{"compound": "In₂NP", "space_group": "No. 115", "method": "r2SCAN meta-GGA", "elastic constant C44 [GPa]": 48.93, "Poisson's ratio (Hill average)": 0.317, "Vickers hardness (empirical estimate) [GPa]": 5.928, "longitudinal speed of sound in a polycrystal [km/s]": 5.096, "transverse speed of sound in a polycrystal [km/s]": 2.641, "elastic Debye temperature [K]": 322.9}
{"compound": "Al₃NPAs", "space_group": "No. 156", "method": "PET-MAD-S 1.6 (machine-learned potential)", "elastic constant C44 [GPa]": 45.20, "Poisson's ratio (Hill average)": 0.291, "Vickers hardness (empirical estimate) [GPa]": 6.947, "longitudinal speed of sound in a polycrystal [km/s]": 7.032, "transverse speed of sound in a polycrystal [km/s]": 3.818, "elastic Debye temperature [K]": 487.4}
{"compound": "Bi₅GaIn₄", "space_group": "No. 119", "method": "DFT (PBE)", "elastic constant C44 [GPa]": 17.25, "Poisson's ratio (Hill average)": 0.315, "longitudinal speed of sound in a polycrystal [km/s]": 2.692, "transverse speed of sound in a polycrystal [km/s]": 1.400, "elastic Debye temperature [K]": 137.7}
{"compound": "wurtzite HgS", "method": "DFT (PBE)", "remark": "doubtful", "elastic constant C44 [GPa]": 12.73, "Poisson's ratio (Hill average)": 0.365, "longitudinal speed of sound in a polycrystal [km/s]": 3.124, "transverse speed of sound in a polycrystal [km/s]": 1.440, "elastic Debye temperature [K]": 161.1, "lab value": "HgS (cinnabar, P3121): longitudinal speed of sound 2.4 km/s, transverse speed of sound 1.27 km/s; HgS (phase not stated): Debye temperature 152 K (calorimetric, extrapolated to 0 K)"}
{"compound": "Zn₂PbN₂", "space_group": "No. 164", "method": "DFT (PBE)", "elastic constant C44 [GPa]": 44.50, "Poisson's ratio (Hill average)": 0.303, "longitudinal speed of sound in a polycrystal [km/s]": 4.542, "transverse speed of sound in a polycrystal [km/s]": 2.414, "elastic Debye temperature [K]": 330.8}
{"compound": "ScLuTe₂", "space_group": "No. 166", "method": "SevenNet-0 (machine-learned potential)", "elastic constant C44 [GPa]": 40.76, "Poisson's ratio (Hill average)": 0.349, "longitudinal speed of sound in a polycrystal [km/s]": 3.332, "transverse speed of sound in a polycrystal [km/s]": 1.606, "elastic Debye temperature [K]": 179.9}
{"compound": "CsCl-type RuHf", "method": "rSCAN", "elastic constant C44 [GPa]": 85.58, "Poisson's ratio (Hill average)": 0.282, "longitudinal speed of sound in a polycrystal [km/s]": 5.061, "transverse speed of sound in a polycrystal [km/s]": 2.787, "elastic Debye temperature [K]": 361.5}
{"compound": "In₄ScLa₃", "space_group": "No. 107", "method": "SevenNet-0 (machine-learned potential)", "elastic constant C44 [GPa]": 10.23}
{"compound": "Au", "method": "DFT (PBE)", "elastic constant C44 [GPa]": 26.19, "Poisson's ratio (Hill average)": 0.437, "longitudinal speed of sound in a polycrystal [km/s]": 3.005, "transverse speed of sound in a polycrystal [km/s]": 1.002, "elastic Debye temperature [K]": 129.7, "lab value": "C44 42 GPa (fcc, 298 K), Poisson's ratio 0.42, longitudinal speed of sound 3240 m/s (293 K, hard drawn), transverse speed of sound 1200 m/s (293 K, hard-drawn), Debye temperature 165 K (fcc)"}
{"compound": "In6AlSb5As2", "space_group": "R3m", "method": "PET-OMat-S (machine-learned potential)", "elastic constant C44 [GPa]": 16.90, "Poisson's ratio (Hill average)": 0.292, "Vickers hardness (empirical estimate) [GPa]": 2.951, "longitudinal speed of sound in a polycrystal [km/s]": 3.576, "transverse speed of sound in a polycrystal [km/s]": 1.937, "elastic Debye temperature [K]": 199.5}
{"compound": "GaFe₃Mn₃Si", "space_group": "No. 160", "method": "MACE-MPA-0 (machine-learned potential)", "elastic constant C44 [GPa]": 63.47}
{"compound": "InScN2", "space_group": "P3m1", "method": "PET-OMat-S (machine-learned potential)", "elastic constant C44 [GPa]": 48.79}